Calculated properties

We ran rVV10 on VCl3 (space group R-3, #148) (remark: not the ground state) and found that its density is 2.916 g/cm^3, its ⟨d_NN⟩ is 2.393 Å, its lattice parameter a is 6.014 Å, its cell parameter along the c axis is 17.16 Å and its average V-site bond length (6 nearest neighbors) is 2.394 Å. As measured, it has a density of 2.82 g/cm³ (293 K, pyknometry) and a = 6.012 Å (BiI3 type).
When Os (space group P63/mmc, #194) (+1% uniaxial strain along [11-20]) is calculated with PET-OMat-S (machine-learned potential), the volume per atom is 14.4 Å³/atom. Measurements on unstrained Os (P63/mmc) find a volume of 13.98 Å³/atom (diffraction).
We ran GGA-PBEsol on ordered W0.5Mo0.5N (space group Pmm2, #25) and found that its DOS within ~0.2 eV of E_F is 0.513 states/eV per atom.
We ran PET-OMat-S (machine-learned potential) on Co2FeSi6 (space group P-3m1, #164) (-1% uniaxial strain along [0001]) and found that its volume per atom is 12.9 Å³/atom.
When Nb3Hf3Si2 (space group R32, #155) is calculated with MACE-MPA-0 (machine-learned potential), the lowest zone-center optical phonon frequency (negative if imaginary) is 79.13 cm-1.
When B4SbP3 (space group P-43m) (+3% biaxial strain in the (110) plane) is calculated with PET-OMat-S (machine-learned potential), the elastic strain energy is 23.72 meV/atom and the ⟨σ_∥⟩ (tension positive) is 9.152 GPa.
We ran SevenNet-l3i5 (machine-learned potential) on TiO2 (space group P63/mmc, #194) and found that its volume per atom is 24.8 Å³/atom. Measurements on TiO2 (P42/mnm) find a volume of 10.40 Å³/atom (diffraction).
We ran HSE06@PBE on SiS2 (space group C2, #5) and found that its calculated lowest direct band-gap energy E_dir is 3.545 eV.
When BiAgPCl (space group Pmn21, #31) (+1.5% uniaxial strain along [100]) is calculated with GGA-PBE, the calculated VBM–CBM gap is 0.69 eV.
When AlVO2Se2 (space group P-6m2) (at 4 GPa) is calculated with PBE+D3(BJ), the lattice parameter a is 2.743 Å, the cell parameter along the c axis is 12.69 Å, the density is 5.383 g/cm^3, the ⟨d_NN⟩ is 2.347 Å, the distance from aluminum to the closest atom in its first coordination shell is 2.743 Å and the maximum first-shell bond length around aluminum is 2.997 Å.
We ran r²SCAN on MgCd3S2Se2 (space group Cmm2, #35) and found that its S-wave velocity of the polycrystalline material is 1.908 km s⁻¹ and its Debye temperature Θ_D from the average sound velocity is 214.9 K.
We ran GGA-PBE on MgZn2SSe2 (space group P-3m1) and found that its elastic stiffness constant C44 is 35.00 GPa, its Poisson's ratio ν_H in the Hill approximation is 0.282, its longitudinal wave speed c_L in a polycrystal is 4.874 km s⁻¹, its S-wave velocity of the polycrystalline material is 2.686 km s⁻¹ and its Debye temperature Θ_D from the average sound velocity is 334.3 K.